Formula; Symmetry; System; Theory; Result; experimental value
hexagonal TaB₂; -; -; rSCAN; V/N 9.1 Å³/atom; volume 8.93 Å³/atom (diffraction)
CsCl-type VRu; -; -; PBEsol; V/N 13.1 Å³/atom; volume 13.50 Å³/atom (diffraction)
HfNbSi₂; R3̄m, #166; -; r2SCAN; calculated bandgap 0.00 eV; -
ZnTe; F4̄3m, #216; -; PBE; V/N 29.3 Å³/atom; volume 28.22 Å³/atom (diffraction)
SrAg₃; Pm3̄m, #221; -; PET-OMAD-S (machine-learned potential); V/N 22.3 Å³/atom; -
AlBNP; R3m; -; PBE0@PBE; calculated bandgap 2.14 eV; -
ZrHfC₂; P6̄m2, #187; -; PBEsol; ΔHf -0.81 eV/atom; -
Al₂PAs; P4̄m2, #115; +1.5% isotropic strain within the (001) plane; RPBE; calculated Eg (direct) 1.507 eV; -